{"formula": "PtCuGa", "sg": "P63/mmc", "xc": "MACE-MPA-0 (machine-learned potential)", "modulus of rigidity (Hill average) [GPa]": 41.83, "VRH-averaged elastic modulus E [GPa]": 116.0, "elastic stiffness coefficient c11 [GPa]": 247.1, "elastic stiffness coefficient c12 [GPa]": 159.2, "elastic stiffness coefficient c13 [GPa]": 94.84, "elastic stiffness coefficient c33 [GPa]": 339.6}
{"formula": "Au3Pd3Nb2Mg4", "sg": "No. 139", "xc": "r²SCAN-L", "remark": "doubtful: the cell and its end members may not have kept one structure", "formation energy referenced to the P4/mmm phases of Mg2NbPd3 and Mg2NbAu3 [meV/atom]": 6.435}
{"formula": "ordered Ga0.25Al0.75N", "sg": "No. 215", "case": "+1.5% biaxial strain parallel to (111)", "xc": "r²SCAN", "atomic volume [Å^3/atom]": 10.9}
{"formula": "wurtzite cadmium monosulfide", "sg": "No. 186", "case": "uniaxially strained by +1.5% along [1-100], zero transverse strain", "xc": "r²SCAN", "mean nearest-neighbor separation [angstrom]": 2.559, "minimum first-shell distance around Cd [angstrom]": 2.559, "largest Cd–ligand distance in the first coordination shell [angstrom]": 2.564}
{"formula": "rock-salt cadmium(II) selenide", "xc": "vdW-DF-cx", "atomic volume [Å^3/atom]": 22.8, "measured": "CdSe (P63mc): volume = 28.05 Å³/atom (diffraction)"}
{"formula": "NiFe2W", "sg": "No. 123", "xc": "PBEsol", "ΔE_f [eV per atom]": -0.05}
{"formula": "beta-MoGe2", "sg": "I4/mmm", "xc": "HSE06", "ΔE_f [eV per atom]": -0.18}
{"formula": "V2GaInO8", "sg": "No. 12", "xc": "r²SCAN", "remark": "without LO-TO splitting", "maximum zone-center phonon frequency (no LO-TO splitting) [1/cm]": 954}
{"formula": "ordered Zr0.5Hf0.5Se2", "sg": "No. 10", "xc": "rVV10", "highest Gamma-point phonon wavenumber of the calculated cell [1/cm]": 227.9}
{"formula": "Mo5S2Se6Te2", "sg": "No. 156", "xc": "HSE06", "calculated VBM–CBM gap [eV]": 0.00}
{"formula": "Si3As4", "sg": "P63/m", "xc": "PET-OMat-S (machine-learned potential)", "atomic volume [Å^3/atom]": 25.5}
{"formula": "Y3AsS2", "sg": "No. 164", "case": "in the unit cell of Sc3AsS2", "xc": "r²SCAN+SOC", "mean density of states in a window of roughly ±0.2 eV centred on E_F [states/eV per atom]": 0.302}